Simulation summary

Sr2MgWO6 (I4/m)
functional: r2SCAN shifted to the HSE06 gap
lowest photon energy with direct absorption coefficient α$_{dir}$ ≥ 1 μm⁻¹: 4.71 eV
calculated onset–gap separation (E$_{onset}$ − E$_{gap}$): 0.23 eV
lowest photon energy with direct absorption coefficient α$_{dir}$ ≥ 10 μm⁻¹: 5.06 eV
absorption coefficient at 589 nm from direct transitions: 0.00 per μm
limiting efficiency of a 0.5-micrometre-thick solar cell based on the direct absorption spectrum: 0.0 %

rhombohedral Li$_3$In$_2$ (R-3m, No. 166)
functional: r2SCAN
formation enthalpy: -0.4 eV/atom
experiment: formation enthalpy = -130.5 kJ/mol (298 K, solution calorimetry in liquid tin)

monoclinic CaNiF$_4$ (C2/c, No. 15)
functional: r2SCAN+U
K$_0$: 94 GPa

monoclinic Cu$_3$S$_2$ (Cm, No. 8)
functional: r2SCAN
width of the photon-energy range with hyperbolic dispersion: 0.05 eV
avg. Im ε$_{inter}$ for λ from 800 to 2500 nm: 8.2

orthorhombic Ca$_2$IrPtGe$_4$ (Amm2, No. 38)
functional: r2SCAN
n(Ir 5d) per atom summed over filled states: 8.2
iridium 5d band centre (filled states only, Fermi level at zero): -3.07 eV
n(Pt 5d) per atom summed over filled states: 9.0
platinum 5d band centre (filled states only, Fermi level at zero): -4.09 eV
n(Ge 4s) per atom summed over filled states: 1.6
germanium 4s band centre (filled states only, Fermi level at zero): -8.68 eV

Cs2RbKI4 (P2/m)
functional: r2SCAN+rVV10
E(VB) − E(VB−1): 0.00 eV

monoclinic IrAgBi$_6$ (C2/m, No. 12)
functional: r2SCAN+rVV10
n(Ir 5d) per atom summed over filled states: 8.2
iridium 5d band centre (filled states only, Fermi level at zero): -2.76 eV
n(Ag 4d) per atom summed over filled states: 9.7
silver 4d band centre (filled states only, Fermi level at zero): -5.43 eV
n(Bi 6s) per atom summed over filled states: 1.8
bismuth 6s band centre (filled states only, Fermi level at zero): -11.07 eV

rhombohedral Rb$_3$Y$_3$PuS$_8$ (R-3m, No. 166)
functional: r2SCAN+rVV10 shifted to the HSE06 gap
ordinary index n$_o$ at 589 nm (E ⊥ c): 2.40
c-axis refractive index at 589 nm: 2.09

monoclinic La$_4$Al$_2$O$_9$ (P2$_1$/c, No. 14)
functional: r2SCAN
n(La 5d) per atom summed over filled states: 1.1
centroid of the occupied La 5d PDOS (E$_{VBM}$ = 0): -1.73 eV
n(La 4f) per atom summed over filled states: 0.2
centroid of the occupied La 4f PDOS (E$_{VBM}$ = 0): -0.77 eV
n(Al 3p) per atom summed over filled states: 0.7
centroid of the occupied Al 3p PDOS (E$_{VBM}$ = 0): -2.44 eV

tetragonal Tl$_3$Mn$_2$Cl$_7$ (I4/mmm, No. 139)
functional: r2SCAN+U+rVV10
n(Tl 6s) per atom summed over filled states: 2.0
centroid of the occupied Tl 6s PDOS (E$_{VBM}$ = 0): -3.21 eV
n(Tl 6p) per atom summed over filled states: 0.7
n(Mn 3d) per atom summed over filled states: 5.2
centroid of the occupied Mn 3d PDOS (E$_{VBM}$ = 0): -2.60 eV
n(Cl 3p) per atom summed over filled states: 5.6

C14H20BN (P21/m)
functional: r2SCAN+rVV10
average electron effective mass: 12.00 m0

hexagonal Mg$_3$Rh$_2$Ag$_3$ (P-62m, No. 189)
functional: r2SCAN
lightness (L*): 79
colour parameter a*: 6
b* coordinate in CIELAB colour space: 0.00
C*: 6